Calculated properties

* Zn<sub>3</sub>S<sub>2</sub>Se (Cm, No. 8), uniaxial strain ε = -0.8% along [100]: r2SCAN electron effective mass m* 0.18 m_e
* Pt-Fe compound Pt<sub>2</sub>Fe<sub>3</sub> (Immm, No. 71): PBE average volume per atom 13.6 Å3/atom
* Sr2Hg4CdSn (R-3m): PBE electronic DOS in a window of about ±0.2 eV centered on the Fermi energy 0.493 states/eV per atom, modulus of rigidity (Hill average) 7.53 GPa, aggregate Young's modulus Y (VRH) 21.01 GPa, elastic tensor component C<sub>11</sub> 43.88 GPa, elastic tensor component C<sub>12</sub> 28.59 GPa, elastic tensor component C<sub>13</sub> 24.40 GPa
* Al-Au compound Al<sub>2</sub>Au (Fm-3m, No. 225), same cell size and shape as Al<sub>2</sub>Cu: PET-OMat-S (machine-learned potential) lowest optical phonon frequency at Γ (imaginary shown as negative) 274.7 1/cm
* Heusler TiFe<sub>2</sub>Sn (Fm-3m, No. 225), applied [001]–[110] shear of +3.38%: PBE theoretical E<sub>gap</sub> 0.00 eV
* ordered Al<sub>0.75</sub>In<sub>0.25</sub>P (P-43m, No. 215), uniaxial strain ε = +1% along [001]: PBEsol density 3.063 g/cm^3, mean distance to the closest neighbouring atom 2.399 angstrom, minimum distance from Al to its nearest neighbors 2.382 angstrom, longest Al bond length in the first coordination shell 2.383 angstrom, average transverse strain -0.343 %
* ordered Sc<sub>0.5</sub>In<sub>0.5</sub>N (C2/m, No. 12): MACE-MPA-0 (machine-learned potential) average volume per atom 12.2 Å3/atom
* In<sub>5</sub>Sb<sub>4</sub>Bi (R3m, No. 160), biaxial ε<sub>∥</sub> = +0.8%, (0001) plane: PBEsol elastic strain energy 1.169 meV atom⁻¹, average in-plane stress (σ<sub>xx</sub> + σ<sub>yy</sub>)/2 (tensile > 0) 0.653 GPa
* zirconium mononitride (P6<sub>3</sub>/mmc, No. 194), under uniaxial strain of +1.5% in the [11-20] direction, other dimensions fixed: AM05 electronic DOS in a window of about ±0.2 eV centered on the Fermi energy 0.256 states/eV per atom
* body-centered cubic niobium metal: rSCAN average volume per atom 17.9 Å3/atom; vs observed: volume 17.98 Å³/atom (diffraction)
* hexagonal Na3Sb (P63/mmc), +3% uniaxial strain along [1-100]: GW (G0W0 from PBEsol) theoretical E<sub>gap</sub> 0.92 eV; vs observed: Na3Sb (hexagonal, P63/mmc): band gap 1.1 eV (n-type photocathode)
* aluminum triiodide, two-dimensional structure, +1% in-plane biaxial strain: HSE06 (remark: doubtful: the step to a band edge, which was taken from another method's bands, may not hold here) theoretical E<sub>gap</sub> 3.44 eV